Computed values

r2SCAN meta-GGA gives tetragonal Li-Cu-In compound LiCuIn4 (I422) a shear modulus G of 15 GPa and a tensile modulus of 42 GPa.
r2SCAN meta-GGA gives rhombohedral indium gallium oxide InGaO3 (R-3) a shear modulus G of 81 GPa and a tensile modulus of 214 GPa.
r²SCAN+rVV10 gives orthorhombic lithium ytterbium antimonide LiYbSb (Pnma) a shear modulus G of 34 GPa and a tensile modulus of 81 GPa.
r²SCAN+rVV10 gives BeGa2Te4 (I-4) a shear modulus G of 27 GPa and a tensile modulus of 66 GPa.
r2SCAN meta-GGA predicts that cubic Sr24Hf3GeO32 (Pm-3m) has a shear modulus G of 59 GPa and a tensile modulus of 146 GPa.
r²SCAN+rVV10 predicts that InAsSe (Pnma) has a shear modulus G of 13 GPa and a tensile modulus of 33 GPa.
r2SCAN meta-GGA predicts that slaked lime-II has a shear modulus G of 36 GPa and a tensile modulus of 88 GPa. As measured, Ca(OH)2 (P-3m1) has a shear modulus of 20.9 GPa (single crystal, Brillouin scattering). As measured, Ca(OH)2 (P-3m1) has a Young's modulus of 38 GPa.
r²SCAN+rVV10 predicts that trigonal ordered Sc4.5In1.5N (P-3m1) has a shear modulus G of 57 GPa and a tensile modulus of 143 GPa.
r2SCAN meta-GGA predicts that trigonal calcium gold antimonide Ca2Au6Sb (P-3m1) has a shear modulus G of 15 GPa and a tensile modulus of 43 GPa.
r²SCAN+rVV10 gives triclinic rhodium mercury arsenide RhHg7As16 (P1) a shear modulus G of 12 GPa and a tensile modulus of 33 GPa.
r²SCAN+U gives monoclinic Co2Si(P2O7)2 (C2/c) a shear modulus G of 48 GPa and a tensile modulus of 118 GPa.
r²SCAN+rVV10 gives Cu2InAlTe4 (I-4) a shear modulus G of 24 GPa and a tensile modulus of 63 GPa.
DFT-LDA predicts that orthorhombic calcium lanthanum telluride CaLa3Te4 (Cmmm) has a shear modulus G of 28 GPa and a tensile modulus of 73 GPa.
r²SCAN+rVV10 predicts that CuRuO4 (Pnc2) has a shear modulus G of 87 GPa and a tensile modulus of 228 GPa.
r²SCAN+rVV10 predicts that beta-Ga2Se3 (Cc) has a shear modulus G of 25 GPa and a tensile modulus of 61 GPa. In the lab, Ga2Se3 (F-43m) shows a Young's modulus of 60.5 GPa (Berkovich nanoindentation).
r2SCAN meta-GGA gives tetragonal Mn-Co compound Mn4Co3 (I4/mmm) a shear modulus G of 102 GPa and a tensile modulus of 254 GPa.
r²SCAN+rVV10 predicts that monoclinic palladium rhodium telluride PdRh2Te6 (C2/m) has a shear modulus G of 34 GPa and a tensile modulus of 89 GPa.
r²SCAN+rVV10 predicts that orthorhombic Pb2TeCl2 (Pnma) has a shear modulus G of 11 GPa and a tensile modulus of 27 GPa.
r2SCAN meta-GGA predicts that cubic lanthanum rhodium boride La2Rh6B (Fm-3m) has a shear modulus G of 61 GPa and a tensile modulus of 162 GPa.
r2SCAN meta-GGA predicts that cubic zirconium niobium nitride Zr3NbN4 (Pm-3m) has a shear modulus G of 154 GPa and a tensile modulus of 389 GPa.
r2SCAN meta-GGA predicts that tetragonal potassium calcium phosphide KCaP (P4/nmm) has a shear modulus G of 12 GPa and a tensile modulus of 32 GPa.
r2SCAN meta-GGA predicts that tetragonal lead cerium nitride PbCeN (P4/nmm) has a shear modulus G of 27 GPa and a tensile modulus of 71 GPa.
r2SCAN meta-GGA gives tetragonal barium yttrium palladium oxide BaY2PdO5 (P4/mbm) a shear modulus G of 69 GPa and a tensile modulus of 180 GPa.
r2SCAN meta-GGA predicts that N6S5 (C2/c) has a shear modulus G of 5 GPa and a tensile modulus of 12 GPa.
r2SCAN meta-GGA predicts that trigonal Hf-V-Mn compound Hf3VMn8 (P3m1) has a shear modulus G of 92 GPa and a tensile modulus of 204 GPa.
r2SCAN meta-GGA gives Ti2TaPt5 (P4/mmm) a shear modulus G of 111 GPa and a tensile modulus of 291 GPa.
r2SCAN meta-GGA gives orthorhombic Zr-Ta-Os compound ZrTaOs (Imma) a shear modulus G of 85 GPa and a tensile modulus of 225 GPa.
r²SCAN+U+rVV10 predicts that inverse trirutile Cr2WO6 (P42/mnm) has a shear modulus G of 113 GPa and a tensile modulus of 292 GPa.
r2SCAN meta-GGA predicts that hexagonal Na-Mg-Sn compound Na2MgSn (P63/mmc) has a shear modulus G of 21 GPa and a tensile modulus of 50 GPa.
r²SCAN+rVV10 gives cubic nickel selenide Ni5Se8 (F-43m) a shear modulus G of 29 GPa and a tensile modulus of 77 GPa.
r2SCAN meta-GGA predicts that orthorhombic zirconium titanium oxide Zr2TiO6 (Pbcn) has a shear modulus G of 76 GPa and a tensile modulus of 200 GPa.
r2SCAN meta-GGA predicts that monoclinic TcAg8Ge7Si8P24 (Cm) has a shear modulus G of 43 GPa and a tensile modulus of 111 GPa.